Calculated properties

In₂GaAlSb₄ in #160 by r2SCANh → calculated min. direct gap 0.482 eV
cubic tantalum carbide by rev-vdW-DF2 → cell volume per atom 11.1 Å3/atom [experiment: volume 11.04 Å³/atom (diffraction)]
pyrochlore yttrium pyrogermanate in #227, uniaxial strain ∥ [111]: -1.2% by r²SCAN → cell volume per atom 11.0 Å3/atom [experiment: unstrained Y2Ge2O7 (P43212): volume 13.01 Å³/atom (295 K, diffraction)]
SrSbNO₂ in #140 by GGA-PBEsol → formation energy -1.45 eV atom⁻¹
Zn₂GaSi in #225, at 12 GPa by GGA-PBE → cell volume per atom 14.6 Å3/atom
CoNiTe2 in P-3m1, +2% uniaxial strain along [0001], other dimensions held by SevenNet-l3i5 (machine-learned potential) → energy relative to the unstrained structure 3.917 meV/atom, uniaxial stress (tension positive) 3.379 GPa
Pb₂SnSSe₂ in #71, uniaxial strain ∥ [100]: +0.75% by GGA-PBEsol → energy relative to the unstrained structure 0.266 meV/atom, uniaxial stress (tension positive) 0.443 GPa
2H-aluminum nitride by GGA-PBEsol → lowest optical phonon frequency at Γ (imaginary shown as negative) 235.7 1/cm, direction-averaged optical dielectric constant 4.563, long-wavelength index of refraction (isotropic average) 2.136, optical anisotropy Δn (ne − no) 0.054 [experiment: electronic permittivity 4.6, refractive index 2.15 (infrared)]
Au₄Ag₅Sn₃ in #156 by PW91 → density of states within about 0.4 eV of the Fermi energy 0.246 states/eV per atom
awaruite (FeNi₃), +2% (001) biaxial strain by GGA-PBEsol → mass density 8.941 g/cm3, mean distance to the closest neighbouring atom 2.462 Å, shortest Ni–X distance (X in the first shell) 2.462 Å, longest Ni bond length in the first coordination shell 2.515 Å, out-of-plane strain normal to (001) -2.323 %
VHf₂NbO₈ in #35 by GGA-PBEsol (remark: doubtful) → density of states within about 0.4 eV of the Fermi energy 0.313 states/eV per atom, spin polarization P close to the Fermi level 94.66 %
CdCoPO₅ in #5 by PBE+U → unit cell dimension a 10.13 Å, b-axis length 7.769 Å, unit-cell edge length c 8.310 Å, angle between the a and c axes of the conventional cell 93.60 degrees
La₂Y₃LuO₉ in #8 by r²SCAN → me* 1.19 m0
Zn₂PI in #156 by PBE+D3(BJ) → me* 0.18 m0
zinc-blende InP in F-43m, +2% biaxial strain in the (001) plane by PBE+D3(BJ) → calculated energy band gap 0.42 eV [experiment: InP (F-43m): band gap 1.3 eV (p-type)]
W₂In₂PGe in #38 by PBE+D3(BJ) → density of states within about 0.2 eV of the Fermi energy 0.485 states/eV per atom
iridium(III) selenide in #60 by SevenNet-0 (machine-learned potential) → cell volume per atom 18.6 Å3/atom
CeO2 in I41/amd by GGA-PBEsol → calculated energy band gap 1.76 eV [experiment: CeO2 (Fm-3m): band gap 3.2 eV (approximate value)]
MgAg₂ in #63, at 12 GPa by r2SCAN+D4 → cell volume per atom 15.6 Å3/atom
RuRh in #5, at 16 GPa by r²SCAN → density of states within about 0.2 eV of the Fermi energy 0.856 states/eV per atom
Ge3C5 in P-43m by GFN1-xTB (tight binding) → lowest optical phonon frequency at Γ (imaginary shown as negative) 197.9 1/cm
NaLiS2 in P63/mmc by PBEsol+D3(BJ) → cell volume per atom 18.1 Å3/atom
ScTaSb2Cl2 in P2/m, at 2 GPa by PBE+D3(BJ) → cell volume per atom 22.0 Å3/atom
Ir₃PtNiSi₅ in #99 by PET-OMat-S (machine-learned potential) → lowest optical phonon frequency at Γ (imaginary shown as negative) -48.93 1/cm
InAlPAs in #25, at 1 GPa by GGA-PBE → unit cell dimension a 4.087 Å, b-axis length 4.117 Å, unit-cell edge length c 5.815 Å, mass density 4.204 g/cm3, mean distance to the closest neighbouring atom 2.463 Å, shortest In–X distance (X in the first shell) 2.564 Å
Cd₂PI in #160, -0.75% (0001) biaxial strain by GGA-PBEsol → cell volume per atom 30.4 Å3/atom
cobalt aluminide in #198 by WC → maximum site-projected spin moment 0.000 μB
Hf3TiS8 in P2/m, -0.75% biaxial strain in the (001) plane by PBE+D3(BJ) (remark: doubtful) → me* 0.59 m0
CdHgBr2I2 in P-4m2, +3% biaxial strain in the (001) plane, other dimensions held by PBE+D3(BJ) → mean distance to the closest neighbouring atom 2.762 Å, shortest Cd–X distance (X in the first shell) 2.828 Å, longest Cd bond length in the first coordination shell 2.828 Å
GaAlO₃ in #146, (0001) biaxial strain, ε∥ = +3%, ε⊥ = 0 by PBE+D3 → me* 0.30 m0
Sc in Fm-3m by r²SCAN → compression modulus 51 GPa [experiment: Sc (hcp, P63/mmc): bulk modulus 54.6 GPa]
ordered Ti₀.₅Zr₀.₅C in #186 by GGA-PBEsol → formation energy -0.39 eV atom⁻¹